Calculated properties

DFT (PBEsol) gives B2 MnRh an elastic constant C12 of 164.5 GPa, an elastic constant C44 of 121.9 GPa, a largest spin moment on one atom of 3.391 μB, a Poisson's ratio (Hill average) of 0.304, a longitudinal speed of sound in a polycrystal of 5.792 km/s and a transverse speed of sound in a polycrystal of 3.074 km/s. In the lab, MnRh (tetragonal CuAu (L1_0) type, P4/mmm) shows an ordered moment of 2.3 μB (for Mn, 77 K, neutron diffraction). DFT (PBEsol) gives tetragonal Co2Ag (space group I4/mmm, tetragonal) an elastic constant C12 of 91.15 GPa, an elastic constant C13 of 144.4 GPa, an elastic constant C33 of 212.0 GPa, an elastic constant C44 of 94.22 GPa, a largest spin moment on one atom of 1.620 μB and a Poisson's ratio (Hill average) of 0.315. DFT (PBEsol) predicts that MnCo2Al (space group Fm-3m) has an elastic constant C12 of 174.2 GPa, an elastic constant C44 of 167.9 GPa, a largest spin moment on one atom of 2.589 μB, a Poisson's ratio (Hill average) of 0.278, a longitudinal speed of sound in a polycrystal of 6.987 km/s and a transverse speed of sound in a polycrystal of 3.874 km/s. DFT (PBEsol) predicts that HfMnIr2 (space group Fm-3m) has an elastic constant C12 of 202.2 GPa, an elastic constant C44 of 125.8 GPa, a largest spin moment on one atom of 3.872 μB, a Poisson's ratio (Hill average) of 0.350, a longitudinal speed of sound in a polycrystal of 4.427 km/s and a transverse speed of sound in a polycrystal of 2.127 km/s. optB88-vdW predicts that FeCl2 (space group R-3m) has an elastic constant C12 of 24.55 GPa, an elastic constant C13 of 15.55 GPa, an elastic constant C33 of 36.77 GPa, an elastic constant C44 of 8.65 GPa, a largest spin moment on one atom of 3.573 μB and a Poisson's ratio (Hill average) of 0.291. In the lab, FeCl2 (R-3m) shows an ordered moment of 4.4 μB (hexagonal, for Fe, neutron diffraction). r2SCAN meta-GGA predicts that NbMn2Ga (space group Fm-3m) (on the lattice of MoMn2Ga) has an elastic constant C12 of 104.4 GPa, an elastic constant C44 of 102.7 GPa, a largest spin moment on one atom of 3.322 μB, a Poisson's ratio (Hill average) of 0.285, a longitudinal speed of sound in a polycrystal of 5.126 km/s and a transverse speed of sound in a polycrystal of 2.812 km/s. BEEF-vdW gives half-Heusler URhSb an elastic constant C12 of 74.35 GPa, an elastic constant C44 of 29.44 GPa, a largest spin moment on one atom of 2.132 μB, a Poisson's ratio (Hill average) of 0.348, a longitudinal speed of sound in a polycrystal of 3.796 km/s and a transverse speed of sound in a polycrystal of 1.831 km/s. r2SCAN meta-GGA predicts that B2 TiCo (space group Pm-3m) has an elastic constant C12 of 104.5 GPa, an elastic constant C44 of 89.80 GPa, a largest spin moment on one atom of 1.364 μB, a Poisson's ratio (Hill average) of 0.270, a longitudinal speed of sound in a polycrystal of 6.454 km/s and a transverse speed of sound in a polycrystal of 3.625 km/s. Measurements on it find a C12 of 129 GPa (rectangular parallelepiped resonance) and a C44 of 68 GPa (rectangular parallelepiped resonance).